ordered Ge2.5Si0.5N4 (No. 82) by optB88-vdW (remark: doubtful) => hole eff. mass (directional harmonic avg.) 1.465 m₀
HfN (No. 194) by DFT-PBE => ρ_calc 13.68 g/cc, mean distance to the closest neighbouring atom 2.271 Å, lattice constant a 3.150 Å, cell parameter along the c axis 5.437 Å, mean distance between the hafnium site and the 6 closest atoms 2.271 Å; vs lab value: HfN (Fm-3m): density = 13.8 g/cm³
Al10Fe2Eu (No. 63) by PBE+U => ΔHf -0.29 eV/atom
Fe2PdNi (P4/mmm), +3% biaxial strain in the (001) plane, other dimensions held by vdW-DF-C09 => N(E) within ~0.2 eV of EF 0.689 states/eV per atom, DOS spin polarization near EF -55.41 %, highest spin magnetic moment among all atomic sites 2.849 Bohr magnetons
Cd7S5Se2 (No. 160), -1% [1-100] uniaxial strain by Stillinger-Weber (force field) => atomic volume 25.5 Å³ per atom
alpha-GeTe (R3m), -0.75% biaxial strain in the (0001) plane by revPBE => atomic volume 29.3 Å³ per atom; vs lab value: unstrained GeTe (Fm-3m): volume = 27.27 Å³/atom (diffraction)
ordered Cd0.5Zn0.5Se0.5Te0.25S0.25 (No. 156), in the unit cell of Hg2Zn2Se2TeS by r2SCANh => calculated minimum direct band gap 0.833 eV
Sr2HfTiO6 (P4/mmm) by MACE-MPA-0 (machine-learned potential) => ΔHf -3.39 eV/atom
WTeO3Se3 (No. 35), at a pressure of 3 GPa by DFT (LDA) => N(E) within ~0.2 eV of EF 0.677 states/eV per atom
Cs2AgInCl6 double perovskite (Fm-3m) by HSE06@PBE => calculated energy band gap 2.26 eV
Zn2MgO3 (No. 156), P3m1 site ordering, fraction of unlike pairs = 17% by rigid-ion Morse (force field) => atomic volume 11.8 Å³ per atom
ZrHf2S4Se2, two-dimensional crystal, uniaxial Δa/a0 = +0.8%, with a the shortest lattice vector by DFT-PBE => conduction band minimum below the vacuum level 5.12 eV
ordered Sc0.5In0.5N (No. 166) by GW (G0W0@PBE) => calculated energy band gap 2.65 eV
Ga5AlAs3Sb3 (P3m1) by MACE-MPA-0 (machine-learned potential) => K0 54 GPa
ordered Zr0.5Ti0.5Si (No. 47) by PET-OMat-S (machine-learned potential) (remark: without LO-TO splitting) => highest-frequency Γ mode without LO–TO splitting 372 cm-1
SnSeTe, two-dimensional crystal, in the unit cell of MoSeTe by DFT-PBEsol (remark: doubtful) => electron work function 5.38 eV
Zn2CdO3 (No. 44) by PET-MAD-S 1.6 (machine-learned potential) => atomic volume 13.1 Å³ per atom
Pb2SnZrO6 (Fm-3m) by DFT-PBEsol (remark: doubtful: it includes the strain energy of another functional's geometry) => ΔHf -2.00 eV/atom
CuGaO2 (P4mm) by PBE+D3(BJ) => lattice constant a 3.930 Å, cell parameter along the c axis 3.178 Å, ρ_calc 5.591 g/cc, mean distance to the closest neighbouring atom 1.995 Å; vs lab value: CuGaO2 (R-3m): density = 6.034 g/cm³ (X-ray)
ordered Hf0.5Zr0.5O2 (No. 115), -1.5% [001] uniaxial strain by GW (G0W0@PBE) => calculated minimum direct band gap 5.796 eV
rutile CrO2 by DFT-PBEsol => atomic volume 9.3 Å³ per atom; vs lab value: volume = 9.50 Å³/atom (diffraction)
wurtzite CdTe (P63mc) by DFT-PBEsol => calculated energy band gap 0.68 eV; vs lab value: CdTe (P63mc): band gap = 1.47 eV (film, UV-Vis absorption)
rock-salt CaS (No. 225) by PET-OMat-S+D3(BJ) (machine-learned potential) => atomic volume 22.4 Å³ per atom; vs lab value: volume = 23.03 Å³/atom (diffraction)
FeLuB3C (No. 55) by DFT-PBE => highest spin magnetic moment among all atomic sites 0.000 Bohr magnetons